Calculated properties

We ran PBE on KLi6SbO6 in No. 166 and found that its mean atomic volume is 10.4 Å³/atom.
When KMg2Cd2P3 in No. 166 is calculated with r²SCAN+rVV10, the mean atomic volume is 23.6 Å³/atom.
We ran r²SCAN on Th7B2C3 in No. 6 and found that its mean atomic volume is 21.8 Å³/atom.
We ran r²SCAN on K3Fe2S4 in No. 11 and found that its mean atomic volume is 25.6 Å³/atom.
When MnVReO7 in R3 is calculated with r²SCAN, the mean atomic volume is 18.5 Å³/atom.
We ran r²SCAN+U on NiMn2F6 in No. 146 and found that its mean atomic volume is 13.3 Å³/atom.
We ran r²SCAN on LaRe4Sb12 in No. 204 and found that its mean atomic volume is 25.1 Å³/atom.
When RhZnSi in No. 62 (treated as non-magnetic) is calculated with r²SCAN, the mean atomic volume is 14.3 Å³/atom.
When TlBr in No. 109 is calculated with vdW-DF-cx, the mean atomic volume is 35.0 Å³/atom. When TlBr (Pm-3m) is measured, the volume is 31.52 Å³/atom (diffraction).
When Cs2LiAuI6 in No. 139 is calculated with r²SCAN+rVV10, the mean atomic volume is 40.6 Å³/atom.
We ran r²SCAN+rVV10 on Pb(OH)2 in No. 43 and found that its mean atomic volume is 12.5 Å³/atom.
When Ca2Rh3Si5 in No. 72 is calculated with r²SCAN, the mean atomic volume is 16.4 Å³/atom.
When Sr3LuTa7O22 in P312 is calculated with r²SCAN, the mean atomic volume is 13.0 Å³/atom.
When Pd3Si in Pnma is calculated with r²SCAN, the mean atomic volume is 14.5 Å³/atom.
When LaBO3 in R3m is calculated with r²SCAN, the mean atomic volume is 12.2 Å³/atom. Experimentally, LaBO3 (Pnma) has a volume of 12.52 Å³/atom (diffraction).
When YbNiO3 perovskite in No. 14 is calculated with r²SCAN+U, the mean atomic volume is 10.4 Å³/atom. Measurements on YbNiO3 (P21/c) find a volume of 10.35 Å³/atom (diffraction).
When Rb2TaSbO6 in No. 12 is calculated with PBEsol, the mean atomic volume is 16.6 Å³/atom.
We ran r²SCAN+rVV10 on Na3Li7S5 in Cm and found that its mean atomic volume is 16.6 Å³/atom.
When Hf4GeSb7 in No. 6 is calculated with r²SCAN, the mean atomic volume is 23.1 Å³/atom.
When cubic perovskite TlMnCl3 in Pm-3m is calculated with HSE06+D3, the mean atomic volume is 25.7 Å³/atom.
We ran r²SCAN+rVV10 on NaC4 in No. 164 and found that its mean atomic volume is 16.5 Å³/atom.
We ran PBE on Co4AlSi2P in No. 1 and found that its mean atomic volume is 11.1 Å³/atom.
When VMoO5 in No. 85 is calculated with r²SCAN+rVV10, the mean atomic volume is 12.7 Å³/atom. Measurements on it find a volume of 13.30 Å³/atom (diffraction).
We ran r²SCANh on Ag2F5 in No. 12 and found that its mean atomic volume is 16.5 Å³/atom. When Ag2F5 (P-1) is measured, the volume is 13.96 Å³/atom (diffraction).
When PbBeF4 in No. 11 is calculated with r²SCAN+rVV10, the mean atomic volume is 14.0 Å³/atom. In experiments on PbBeF4 (Pnma), the volume is 12.91 Å³/atom (diffraction).
We ran r²SCAN+rVV10 on Cs2K4SbP in No. 123 and found that its mean atomic volume is 35.8 Å³/atom.
We ran r²SCAN+rVV10 on Pb2OsI6 in No. 14 and found that its mean atomic volume is 34.1 Å³/atom.
When Li3Sc2As3 in No. 166 is calculated with r²SCAN, the mean atomic volume is 17.0 Å³/atom.
When AgP2 in No. 14 is calculated with r²SCAN+rVV10, the mean atomic volume is 18.7 Å³/atom. Measurements on AgP2 (P21/c) find a volume of 18.76 Å³/atom (diffraction).
We ran PBE on Hf4Os7As6 in No. 229 and found that its mean atomic volume is 16.2 Å³/atom.
When Ca2EuUN4 in No. 139 is calculated with r²SCAN, the mean atomic volume is 15.2 Å³/atom.
When BaV2N4 in No. 82 is calculated with r²SCAN, the mean atomic volume is 17.6 Å³/atom.